Simulation summary

Crystal & Symmetry & Case & Method & Remark & Result & experiment \\
\hline
Zn6Zr4NbTi & I4/mmm & - & rev-vdW-DF2 & doubtful: it includes the strain energy of another functional's geometry & enthalpy of formation -0.20 eV/atom & - \\
Hf2CaSrN4 & P4mm & biaxially strained by +1.6% in the (001) plane, cell otherwise fixed & PBEsol & - & wavenumber of the lowest-lying optical phonon at the Brillouin zone centre (negative if imaginary) -91.07 cm^-1; one-third of the trace of the high-frequency dielectric tensor 6.831; directionally averaged long-wavelength refractive index 2.614; optical anisotropy Δn (ne − no) 0.002 & - \\
Ti3La4O12 & R-3 & ε_biax = +2.4% in the (11-20) plane & r2SCAN+rVV10+SOC & - & computed Eg 3.36 eV & unstrained Ti3La4O12 (R-3): band gap = 3.95 eV (powder, diffuse reflectance onset) \\
InCo2Cr & Fm-3m & - & PBEsol+SOC & - & DOS near EF (about ±0.2 eV) 1.184 states/eV per atom; largest local magnetic moment (spin contribution) 1.817 μB; magnitude of the largest atomic orbital magnetic moment 0.017 μB & - \\